Calculated properties

crystal	space group	observed	method	volume per atom [Å^3/atom]
K<sub>2</sub>Mn<sub>2</sub>V<sub>9</sub>O<sub>17</sub>	P1, triclinic	-	r²SCANh	12
BaPt4B4	I4/m	-	DFT-r2SCAN	14
Ti3Co3BP2	P-62m	-	DFT-r2SCAN	12
AgBiOI<sub>2</sub>	P2<sub>1</sub>/m, monoclinic	-	DFT-PBEsol	26
Cs<sub>4</sub>TlBr<sub>5</sub>	R-3m, rhombohedral	-	r²SCAN+rVV10	37
Rb(ClO4)Ne	F-43m	-	DFT-r2SCAN	16
RbZnSb	C2/m, monoclinic	-	r²SCAN+rVV10	34
EuAlBO<sub>4</sub>	I-4, tetragonal	-	DFT-r2SCAN	12
Na<sub>3</sub>Ni<sub>10</sub>O<sub>20</sub>	P-1, triclinic	-	r²SCAN+rVV10	11
cubic antiperovskite Li<sub>3</sub>OCl	-	-	DFT-PBE	12
BaHgPb	P6<sub>3</sub>/mmc, hexagonal	-	r²SCAN+rVV10	34
Fe<sub>11</sub>Rh<sub>2</sub>Pt<sub>3</sub>	Pm-3m, cubic	-	DFT-r2SCAN	13
CsFe2(PO4)2	I-4	-	DFT-r2SCAN	19
Eu3Sn	Pm-3m	-	DFT-r2SCAN	32
LaZn<sub>2</sub>	Imma, orthorhombic	volume 23.00 Å³/atom (diffraction)	DFT-r2SCAN	22
CdAlBiTe	R3m	-	DFT-r2SCAN	34
HfZrIr	Fmmm, orthorhombic	-	DFT-r2SCAN	20
BaLuF<sub>5</sub>	I4/mcm, tetragonal	-	DFT-r2SCAN	14
CsBaBr<sub>2</sub>Cl	Pnma, orthorhombic	-	DFT-PBE	42
TlHg3O2F3	Cm	-	r²SCAN+rVV10	16
Cs<sub>4</sub>PdSn<sub>4</sub>	P4<sub>2</sub>/n, tetragonal	-	DFT-PBE	46
Cs2PbHgCl6	C2/m	-	r²SCAN+rVV10	31
Li<sub>3</sub>FeNbO<sub>5</sub>	P1, triclinic	-	r²SCAN+U	9
Sc<sub>2</sub>CSe	R-3m, rhombohedral	-	DFT-r2SCAN	16